First-principles data

## Pt3TeSe5 in P3m1, +0.8% biaxial strain in the (0001) plane
r²SCAN+D3(BJ) results
lattice strain Δd/d_0 of the (0001) planes: -1.780 %

## tetragonal KRuMnAs2 in I-4m2, #119
PBEsol results
theoretical density: 5.612 g cm⁻³
mean NN distance: 2.607 Å
cell parameter a: 3.843 Å
lattice parameter c: 13.82 Å
⟨d_NN⟩ (Ru site, 4-fold coordination): 2.417 Å

## Hf2SnGeO8 in Cmmm, +1% biaxial strain in the (001) plane
PBEsol results
average electron effective mass: 0.33 m₀

## orthorhombic magnesium silicon nitride
PBE results
cell parameter a: 5.309 Å
length of lattice vector b: 6.495 Å
lattice parameter c: 5.027 Å
theoretical density: 3.081 g cm⁻³
mean NN distance: 1.836 Å
min. Mg–1NN distance: 2.081 Å
expt.: a = 5.271, b = 6.469, c = 4.984 Å (10 K, time-of-flight neutron powder diffraction, on the paper's own axes), density 3140 kg/m³ (ceramic, 300 K)

## In2SeS, sheet
HSE06@PBE results
calculated band gap: 2.55 eV

## monoclinic ordered KSn0.5Ge0.5Cl3 in Pm, #6
BLYP results
calculated band gap: 3.18 eV

## tetragonal ordered Co2Hf0.5Zr0.5Si2 in P4/mmm, #123
r²SCAN+rVV10 results
electronic DOS in a window of about ±0.2 eV centered on the Fermi energy: 0.447 states/eV per atom

## hexagonal TiSiC2 in P6_3mc, #186
r²SCAN results
calculated band gap: 1.46 eV

## orthorhombic PdNiAg2 in Pmmm, #47, biaxial ε_∥ = -0.8%, (010) plane
PBE results
mean atomic volume: 15.3 Å³ per atom

## monoclinic ordered NaSbTe0.5Se1.5 in Pm, #6
HSE06@PBE results
calculated minimum direct band gap: 1.504 eV

## rhombohedral NaY2FeO6 in R-3, #148
HSE06 results
magnetic moment per atom: 0.30 μB per atom

## In4Se3S in Pm
SevenNet-l3i5+D3(BJ) (machine-learned potential) results
G_VRH: 12.22 GPa
modulus of elasticity (Hill average): 32.23 GPa
Poisson's ratio ν_H in the Hill approximation: 0.318

## SnSSe, 2D form, isotropic in-plane strain of +1.2%
PBEsol results
remark: doubtful
electron affinity: 5.17 eV

## Fe2IrNi in P4/mmm
r²SCAN results
remark: doubtful: it includes the strain energy of another functional's geometry
formation enthalpy: -0.07 eV per atom

## monoclinic In2AlN2As in Pm, #6, in the unit cell of In2AlN2P
PBEsol results
mean NN distance: 2.105 Å
⟨d_NN⟩ (As site, 4-fold coordination): 2.467 Å

## hexagonal lanthanum(III) chloride in P6_3/m, #176, (0001) biaxial strain, ε_∥ = -2.4%, ε_⊥ = 0
CHGNet 0.3.0 (machine-learned potential) results
energy relative to the unstrained structure: 5.125 meV/atom
half-trace of the in-plane stress tensor (compression negative): -1.302 GPa

## Sn3PtS8 in R-3m, -0.8% biaxial strain in the (0001) plane
vdW-DF results
energy relative to the unstrained structure: 0.812 meV/atom
half-trace of the in-plane stress tensor (compression negative): -0.673 GPa

## tetragonal bismuth oxyselenide (Bi2O2Se) in I4/mmm, #139, uniaxial strain ε = -1.5% along [001]
PBEsol results
calculated band gap: 0.39 eV

## monoclinic Hf3NbO8 in P2/m, #10
MACE-MPA-0 (machine-learned potential) results
compression modulus: 210 GPa

## As2Se3 in C2/m, -2% uniaxial strain along [001]
PBE+D3(BJ) results
remark: doubtful
average electron effective mass: 0.13 m₀
expt.: unstrained As2Se3 (phase not stated): electron mass 0.36 m_e

## cubic Sr2OsH6 in Fm-3m, #225
PBEsol results
cell parameter a: 7.553 Å
theoretical density: 5.726 g cm⁻³
mean NN distance: 1.939 Å

## tetragonal ordered Sn0.1Si0.4Ge0.5 in I-4, #82
PET-OMat-S (machine-learned potential) results
second-order elastic constant C44: 56.92 GPa
Poisson's ratio ν_H in the Hill approximation: 0.212
empirically predicted hardness H_V: 7.012 GPa
longitudinal sound speed in the polycrystalline material: 5.475 km s⁻¹
shear sound speed (polycrystalline): 3.308 km s⁻¹
Debye temperature from elastic constants: 381.4 K

## PbCdSnTe4 in R3m, -4.5% uniaxial strain along [0001]
rev-vdW-DF2 results
cell parameter a: 4.504 Å
lattice parameter c: 37.25 Å
theoretical density: 7.223 g cm⁻³
mean NN distance: 3.062 Å
min. Pb–1NN distance: 3.195 Å
longest Pb–X distance (X = first-shell neighbor): 3.213 Å

## monoclinic ordered Hf0.5Zr0.5NbO4 in P2/m, #10, uniaxial strain ε = +0.8% along [001]
PBE results
energy relative to the unstrained structure: 0.222 meV/atom
uniaxial stress (tension positive): 1.225 GPa